crystal	space group	system	theory	remark	result	experimental value
Hf4S7Se	P3m1	As substituting for S (site 2 of 3), 1 in 21	r2SCAN+rVV10	doubtful: the moment doesn't fit the electron count, so bands are partly filled on this k-mesh	total spin magnetic moment of the cell 0.777 Bohr magnetons; largest local spin magnetic moment μ$_{spin}$ 0.155 Bohr magnetons	-
(100) BiCuSeO surface	P4/nmm	7.7-Å-thick slab	HSE06	-	calculated band gap E$_g$ 1.26 eV	bulk BiCuSeO (ZrSiCuAs type, P4/nmm): band gap 0.8 eV (indirect)
L21 LuCu$_2$In	-	Zn replacing In ($\mathrm{Zn_{In}}$), substituted fraction x = 1/8	SevenNet-0 (machine-learned potential)	-	substitution energy 0.30 eV	-
CdZnSSe	Cm	neutral Se on the Cd site ($\mathrm{Se_{Cd}}$) (site 1 of 3), 36 atoms/cell	HSE06@PBE	-	calculated largest gap near E$_F$ 1.917 eV; calculated energy gap between occupied and unoccupied states 1.917 eV	Cd0.5Zn0.5S0.5Se0.5 (wurtzite, P63mc): band gap 2.43 eV (film, 300 K, optical transmission)
MoGeSi	I4mm	Re replacing Mo ($\mathrm{Re_{Mo}}$), substituted fraction x = 1/9	PBE	-	N(E) within ~0.4 eV of E$_F$ 0.187 states/eV per atom	-
HfZrO4	P21	N substituting for O (site 2 of 4), 12.5% N	PW91	-	total spin magnetic moment of the cell 1 Bohr magnetons; largest local spin magnetic moment μ$_{spin}$ 0.673 Bohr magnetons	-
Ni2AuIn3	Cmmm	-	revPBE	-	calculated band gap E$_g$ 0.00 eV	-
LiAgF$_2$	I$\bar{4}$2d	Cd replacing Li ($\mathrm{Cd_{Li}}$), substituted fraction x = 1/8	MACE-MPA-0 (machine-learned potential)	-	substitution energy 2.44 eV	-
(010) NbAs$_2$ surface	C2/m	3.4-Å-thick slab	PBE	-	mean nearest-neighbor separation 2.465 Å; slab thickness between the outermost nuclei 3.473 Å; shortest nearest-neighbor distance 2.441 Å	-
Au2S3	Fdd2	(010) surface, 7.2 Å film	PBE+D3	doubtful: it includes the strain energy of another functional's geometry	surface formation energy 0.73 J/m²	-
(001) SnS$_2$ surface	Fd$\bar{3}$m	10.4-Å-thick slab	HSE06@PBE	-	valence band maximum below the vacuum level 6.59 eV	SnS2 (2H polytype, hexagonal layered, P-3m1): ionisation energy 6.44 eV (single crystal, (001) face, 300 K, XPS valence band and secondary electron cut-off)
SnZrF$_6$	P2/c	sheet, 2 monolayers	rev-vdW-DF2	-	harmonic average of the effective mass of holes over crystal directions 2.305 m0	-
cubic diamond (C)	-	(111) slab, slab thickness 16.5 Å, H-passivated	HSE06	-	calculated lowest direct bandgap 3.202 eV	bulk C (diamond, Fd-3m): smallest direct gap 7.02 eV (single crystal, 295 K, type IIb, optical)
CoNiSi2	Pmmm	Al substituting for Co, under -3.6% of biaxial strain in the (100) plane, 1 in 8	PET-OMat-S (machine-learned potential)	-	substitution energy 2.25 eV	-
NbSnS2Se2	P3m1	-	rev-vdW-DF2	-	N(E) within ~0.4 eV of E$_F$ 0.373 states/eV per atom	-
TaNbC$_2$	R$\bar{3}$m	-	PBE	-	atomic volume 11.2 Å3/atom	-
Ga$_2$AsN	Cm	-	r2SCAN	-	density 5.850 g/cm3; mean nearest-neighbor separation 2.088 Å; a 6.226 Å; lattice parameter b 10.69 Å; lattice constant c 5.844 Å; interaxial angle β in the conventional cell 90.03 deg	-
CsRbAl$_2$As$_2$O$_7$	Imm2	-	r2SCAN	-	atomic volume 18.3 Å3/atom	-
HfTaNbC$_3$	Imm2	N replacing C ($\mathrm{N_{C}}$) (site 2 of 3), 6.67% N-doped	optB88-vdW	-	N(E) within ~0.4 eV of E$_F$ 0.285 states/eV per atom	-
CsBiF$_6$	R$\bar{3}$	-	PBEsol	-	calculated band gap E$_g$ 3.30 eV	-
PdZn	-	(101) film, with a thickness of about 9 Å	RPBE	-	WF 4.50 eV	-
Co2AlPb2	P-3m1	-	LDA	without LO-TO splitting	highest-frequency Γ mode without LO–TO splitting 380 cm-1	-
HfZrN2	P4/mmm	(110) surface, 6.8 Å film	PBE	-	WF 2.12 eV	-
TaB$_2$	-	(11-20) film, ca. 9 Å thick, outermost tantalum exchanged for niobium	PW91	-	N(E) within ~0.2 eV of E$_F$ 0.305 states/eV per atom	-